{"compound": "FeNiTe", "space_group": "P3̄m1, #164", "method": "r²SCAN+rVV10", "min. optical phonon freq. at Γ (imag. as negative) [1/cm]": 70.65}
{"compound": "Pd₄Sn", "space_group": "Fdd2, #43", "method": "DFT (PBEsol)", "N(E) within ~0.4 eV of EF [states/eV per atom]": 0.636}
{"compound": "Ti5Pt5Ge3Si2", "space_group": "R3m", "system": "Au substituting for Pt (site 2 of 5), 20% Au", "method": "DFT (r2SCAN)", "net spin magnetic moment per cell [μB]": 1, "largest on-site spin moment [μB]": 0.778}
{"compound": "Ca3InN3", "space_group": "Cmcm", "system": "neutral N interstitial, 28-atom cell", "method": "hybrid DFT (HSE06)", "computed widest gap in the density of states around EF [eV]": 0.483, "computed occupied-unoccupied gap [eV]": 0.483, "net spin magnetic moment per cell [μB]": 1}
{"compound": "PbCdSn₂Te₂Se₂", "space_group": "Pmmm, #47", "method": "N12-SX", "volume [A^3/atom]": 29}
{"compound": "Cs₂CuAuCl₆", "space_group": "I4/mmm, #139", "method": "optB88-vdW", "effective mass of electrons [m_e]": 0.57}
{"compound": "PbSn2S2Se", "space_group": "Cmc21", "method": "MS0", "computed energy band gap [eV]": 0.9}
{"compound": "(100) Na₅InS₄ surface", "space_group": "P2₁/m, #11", "system": "d_slab = 13.4 Å", "method": "PET-MAD-S 1.6 (machine-learned potential)", "surface formation energy [J/m2]": 0.5}
{"compound": "germanium monophosphide", "space_group": "R3m, #160", "system": "nanosheet, layer count 1", "measured": "bulk GeP (C2/m): band gap 0.9 eV", "method": "HSE12", "computed minimum direct band gap [eV]": 3.215}
{"compound": "(111) Y₆In₂N surface", "space_group": "Fm3̄m, #225", "system": "d_slab = 5.5 Å", "method": "DFT (PBEsol)", "surface formation energy [J/m2]": 1.1}
{"compound": "Ag2In2S3Te", "space_group": "C2", "method": "hybrid DFT (HSE06)", "cell parameter a [Å]": 13.08, "cell parameter along the b axis [Å]": 6.010, "lattice constant c [Å]": 6.138}
{"compound": "YSc₂Zn", "space_group": "P4/mmm, #123", "system": "neutral Bᵢ, 32 atoms/cell", "method": "OFR2", "N(E) within ~0.4 eV of EF [states/eV per atom]": 1.198}
{"compound": "(112̄0) Y₄ZnC₂Bi surface", "space_group": "P6̄m2, #187", "system": "d_slab = 9.1 Å", "method": "optPBE-vdW", "remark": "doubtful: it includes the strain energy of another functional's geometry", "surface formation energy [J/m2]": 1.1}
{"compound": "SrMg2N2", "space_group": "P4mm", "system": "Cu substituting for Mg, 25% Cu", "method": "DFT (r2SCAN)", "net spin magnetic moment per cell [μB]": 1, "largest on-site spin moment [μB]": 0.360}
{"compound": "Ni₂InSn", "space_group": "Pmm2, #25", "method": "hybrid DFT (HSE06)", "N(E) within ~0.4 eV of EF [states/eV per atom]": 0.349}
{"compound": "LaPdGa₅", "space_group": "P4/mmm, #123", "method": "r²SCAN+SOC", "N(E) within ~0.4 eV of EF [states/eV per atom]": 0.391}